Computed values

| crystal | symmetry | case | theory | remark | volume [Å³ per atom] | lab value |
|---|---|---|---|---|---|---|
| InB2N2P | Cm | - | DFT-LDA | - | 13.9 | - |
| Fe-Pt-Pd compound Fe2PtPd | I4/mmm | - | PET-OMat-S (machine-learned potential) | - | 13.9 | - |
| magnesium mercury selenide (MgHgSe2) | Pm | +0.5% (001) biaxial strain | GGA-PBEsol | - | 27.6 | - |
| niobium tungsten telluride (NbWTe4) | P-6m2 | -0.5% axial strain in the [1-100] direction | rev-vdW-DF2 | - | 25.9 | - |
| Pd-Ni compound PdNi3 | R-3m | ferromagnetic | GGA-PBE | - | 12.2 | - |
| Co-Pt-Ni compound Co2PtNi9 | P4/mmm | - | PET-OMat-S (machine-learned potential) | - | 11.2 | - |
| cesium indium chloride (CsInCl4) | P4_2/nmc | at a pressure of 4 GPa | SevenNet-l3i5+D3(BJ) (machine-learned potential) | - | 30.2 | - |
| fluorite-type cobalt disilicide | - | - | TPSS | - | 12.5 | volume = 12.87 Å³/atom (diffraction) |
| calcium copper oxide (CaCu2O2) | I4_1/amd | -0.8% axial strain in the [110] direction | MACE-MPA-0 (machine-learned potential) | - | 13.5 | - |
| Ti6AlSiC4 | P-6m2 | +2% (0001) biaxial strain | MACE-MPA-0 (machine-learned potential) | - | 12.7 | - |
| Ti-Ru-Ir-Al compound TiRuIrAl | P4mm | -1.5% axial strain in the [001] direction | r²SCAN | - | 13.9 | - |
| tungsten molybdenum rhenium telluride (W2MoReTe8) | Pm | -0.8% axial strain in the [100] direction | PBE+D3(BJ) | - | 24.5 | - |
| AlBN2 | P-6m2 | - | DFT-LDA | - | 11.9 | - |
| Pd2Ir2GeSi | P-6m2 | - | r²SCAN | - | 14.1 | - |
| cesium titanium tin chloride (Cs4TiSnCl12) | P4/mmm | - | GGA-PBEsol | - | 30.0 | - |
| magnesium lead sulfide (MgPbS2) | Pmmn | -1% axial strain in the [100] direction | MACE-MPA-0 (machine-learned potential) | - | 22.5 | - |
| double perovskite La2CrFeO6 | R-3 | - | GGA-PBE | not the ground state | 12.2 | - |
| baddeleyite-type hafnium oxide | - | -1.5% (001) biaxial strain | PET-OMat-S (machine-learned potential) | - | 11.5 | unstrained HfO2 (P21/c): volume = 11.53 Å³/atom (diffraction) |
| TiMn2P12 | C2/c | - | GGA-PBE | - | 14.9 | - |
| hafnium cobalt iridium antimonide (Hf4CoIr3Sb4) | P-43m | +1.5% axial strain in the [111] direction | GGA-PBEsol | - | 20.0 | - |
| In3GaSe3S | P3m1 | +1% biaxial strain in the (0001) plane | MACE-MPA-0+D3(BJ) (machine-learned potential) | - | 28.6 | - |
| hafnium zirconium nitride (HfZr3N4) | Cmmm | +1.6% (010) biaxial strain | PET-OMat-S (machine-learned potential) | - | 12.3 | - |
| zirconium dibromide | Fm-3m | - | GGA-PBE | - | 25.3 | - |
| GeZrO3 | Pm-3m | - | SevenNet-l3i5 (machine-learned potential) | - | 14.2 | - |